DFT results

- Ca4GdO(BO3)3 (Cm): r²SCAN+D4 ΔEf -3.25 eV per atom
- SnF4 (I4/mmm): MACE-MPA-0 (a learned potential that was trained on PBE), at its own relaxed structure and not DFT's cell volume per atom 15.2 Å³ per atom; vs lab value: volume 13.01 Å³/atom (diffraction)
- Al3 Pd2 Sm1 (P6/mmm): r²SCAN+rVV10 cell volume per atom 17.6 Å³ per atom; vs lab value: volume 17.76 Å³/atom (diffraction)
- Mn1 Pd1 (Pm-3m): r²SCAN+rVV10 spin moment at the Mn site 4.09 Bohr magnetons; vs lab value: Mn1 Pd1 (P4/mmm): ordered moment 4.4 μB (for Mn, neutron diffraction)
- Al2 Mg3 O12 Si3 (Ia-3d): HSE06+D3 (remark: without LO-TO splitting) maximum zone-center phonon frequency (no LO-TO splitting) 1095 cm⁻¹
- jeppeite (K2Ti6O13) (C2/m): revPBE+D3 theoretical Eg 2.91 eV; vs lab value: band gap 3.5 eV (powder)
- beta-K3AlF6: RPBE ΔEf -3.06 eV per atom; vs lab value: K3AlF6 (I41/a): formation enthalpy -3326.3 kJ/mol (298 K)
- Ge3 Ni1 Y1 (Cmmm): HSE06 cell volume per atom 17.8 Å³ per atom